First-principles data

When Na substituting for Rb in RbI3 in Pnma (1 in 8) is calculated with DFT-r2SCAN, the calculated widest gap near the Fermi level is 2.034 eV and the calculated gap between filled and empty levels is 2.034 eV. Experimentally, undoped Li2O (Fm-3m) has a band gap of 8.0 eV (single crystal). We ran DFT (LDA) on substitutional Sb on the Li site in alpha-Li2O (1 out of 16) and found that its calculated widest gap near the Fermi level is 1.200 eV and its calculated gap between filled and empty levels is 1.200 eV. We ran optB88-vdW on substitutional Cl on the Se site (4-fold site) in AgRbSe3 in C2/c, No. 15 (1 out of 18) and found that its calculated widest gap near the Fermi level is 0.672 eV and its calculated gap between filled and empty levels is 0.000 eV. We ran DFT-HSE06 on Ge5SnTe6 in Cm, No. 8 and found that its calculated widest gap near the Fermi level is 0.762 eV and its calculated gap between filled and empty levels is 0.762 eV. When AlIn2N6Sc3 in P2/m, No. 10 is calculated with DFT-HSE06, the calculated widest gap near the Fermi level is 2.132 eV and the calculated gap between filled and empty levels is 2.132 eV. We ran DFT-r2SCAN on substitutional Sb on the S site in AlPSSe3 in P1, No. 1 (1 out of 8) and found that its calculated widest gap near the Fermi level is 0.963 eV and its calculated gap between filled and empty levels is 0.963 eV. We ran DFT-HSE06 on the neutral F vacancy in F6MgMnRb2 in Fm-3m, No. 225 (40 atoms per supercell) and found that its calculated widest gap near the Fermi level is 3.080 eV, its calculated gap between filled and empty levels is 1.753 eV, its net spin moment of the cell is 19 μB and its largest spin moment on one atom is 4.473 μB. When ClCsF2 in C2/m, No. 12 is calculated with LC-ωPBE, the calculated widest gap near the Fermi level is 11.72 eV and the calculated gap between filled and empty levels is 11.72 eV. We ran MS1 on Na substituting for Li in LiInP2O7 in P21 (1 in 6) and found that its calculated widest gap near the Fermi level is 4.854 eV and its calculated gap between filled and empty levels is 4.854 eV. We ran r2SCANh on Ge substituting for C (site 2 of 2) in CsCaCO3F in P-62m (1 in 6) and found that its calculated widest gap near the Fermi level is 4.949 eV and its calculated gap between filled and empty levels is 4.949 eV. When Ba3Hf2O9Zr in P-3m1, No. 164 is calculated with N12-SX, the calculated widest gap near the Fermi level is 5.157 eV and the calculated gap between filled and empty levels is 5.157 eV. We ran DFT-HSE06 on Mg3S2Se5Zn4 in R3m, No. 160 and found that its calculated widest gap near the Fermi level is 2.666 eV and its calculated gap between filled and empty levels is 2.666 eV. We ran DD-PBE0 on substitutional Li on the Na site (site 1 of 2) in MgNa2Se4Sn in I-4, No. 82 (1 out of 8) and found that its calculated widest gap near the Fermi level is 3.175 eV and its calculated gap between filled and empty levels is 3.175 eV. When neutral Te on the S site in a sheet of Ga3In3STe5 (60 atoms per supercell) is calculated with DFT (LDA), the calculated widest gap near the Fermi level is 1.153 eV and the calculated gap between filled and empty levels is 1.153 eV. When the neutral Al vacancy (site 1 of 3) in Al3As2InP2 in P1, No. 1 (32 atoms per supercell) is calculated with DFT-HSE06, the calculated widest gap near the Fermi level is 1.025 eV and the calculated gap between filled and empty levels is 0.000 eV. We ran mBEEF on Cd3Mg3Se8Zn2 in P-4, No. 81 and found that its calculated widest gap near the Fermi level is 2.259 eV and its calculated gap between filled and empty levels is 2.259 eV. When the neutral O vacancy (site 2 of 3) in Al4BaO8Sr in Imm2, No. 44 (28 atoms per supercell) is calculated with TM, the calculated widest gap near the Fermi level is 2.943 eV and the calculated gap between filled and empty levels is 2.943 eV. We ran DFT-HSE06 on AsGe2Si13 in P1, No. 1 (middle dopant pair) and found that its calculated widest gap near the Fermi level is 0.711 eV and its calculated gap between filled and empty levels is 0.000 eV. We ran DFT-HSE06 on substitutional Se on the S site (site 2 of 3) in Ba2S8Sn3 in C2/m, No. 12 (1 out of 16) and found that its calculated widest gap near the Fermi level is 1.779 eV and its calculated gap between filled and empty levels is 1.779 eV. We ran DD-RSH-CAM on double perovskite Sr2AlTaO6 in Fm-3m and found that its calculated widest gap near the Fermi level is 6.716 eV and its calculated gap between filled and empty levels is 6.716 eV. We ran DFT-r2SCAN on the neutral O vacancy (next to 1 Mn and 2 Pt) in a sheet of MnO8Pt3 (36 atoms per supercell) (remark: not the ground state) and found that its calculated widest gap near the Fermi level is 1.044 eV and its calculated gap between filled and empty levels is 1.044 eV. In the lab, undoped AgAlO2 (Pna21) shows a band gap of 2.95 eV (powder). When Pb substituting for Ag in AgAlO2 in Pna21 (1 in 8) is calculated with DFT (LDA), the calculated widest gap near the Fermi level is 1.355 eV and the calculated gap between filled and empty levels is 0.000 eV. In the lab, PbS0.5Se0.5 (alloy, Fm-3m) shows a band gap of 0.33 eV (300 K). We ran B3PW91 on Pb2SSe in Pm and found that its calculated widest gap near the Fermi level is 1.045 eV and its calculated gap between filled and empty levels is 1.045 eV. As measured, undoped PbS2Sn (Pnma) has an optical gap of 1.05 eV. When neutral S on the Sn site in PbS2Sn in P-1, No. 2 (32 atoms per supercell) is calculated with DFT-r2SCAN (remark: doubtful: the cells may differ in a second way, such as a distortion that only some of them made, so their differences needn't come from the stated change), the calculated widest gap near the Fermi level is 0.270 eV and the calculated gap between filled and empty levels is 0.270 eV. As measured, CSi (P63mc) has a band gap of 3.2 eV (2H). When 2H-CSi in P6_3mc, No. 186 is calculated with MN15-L, the calculated widest gap near the Fermi level is 2.521 eV and the calculated gap between filled and empty levels is 2.521 eV. When the neutral K vacancy in C4FeK2O4 in Fddd, No. 70 (44 atoms per supercell) is calculated with DFT-HSE06, the calculated widest gap near the Fermi level is 2.572 eV, the calculated gap between filled and empty levels is 0.079 eV, the net spin moment of the cell is 1 μB and the largest spin moment on one atom is 0.676 μB. We ran vdW-DF3-opt2 on substitutional Ge on the Si site in gittinsite (CaO7Si2Zr) (1 out of 6) and found that its calculated widest gap near the Fermi level is 4.777 eV and its calculated gap between filled and empty levels is 4.777 eV. Experimentally, undoped Al2O3 (θ, C2/m) has a band gap of 7.4 eV. We ran SG4 on substitutional Sc on the Al site (6-fold site) in theta-Al2O3 (1 out of 24) and found that its calculated widest gap near the Fermi level is 4.507 eV and its calculated gap between filled and empty levels is 4.507 eV. When substitutional Zn on the Ni site in Ba3NiO4 in R-3c, No. 167 (1 out of 4) is calculated with HSE12s, the calculated widest gap near the Fermi level is 3.781 eV, the calculated gap between filled and empty levels is 3.781 eV, the net spin moment of the cell is 6 μB and the largest spin moment on one atom is 1.656 μB. We ran DFT-HSE06 on Ga5AlAs3Sb3 in Pm and found that its calculated widest gap near the Fermi level is 0.289 eV and its calculated gap between filled and empty levels is 0.289 eV. Measurements on Si0.8C0.2 (alloy, amorphous) find a band gap of 2.0 eV (film, plasma-deposited from SiH4 and C2H4). We ran DFT-HSE06 on CSi4 in C2, No. 5 and found that its calculated widest gap near the Fermi level is 1.093 eV and its calculated gap between filled and empty levels is 1.093 eV. When Pb5SSe4 in I4/m, No. 87 is calculated with DFT-r2SCAN, the calculated widest gap near the Fermi level is 0.676 eV and the calculated gap between filled and empty levels is 0.676 eV.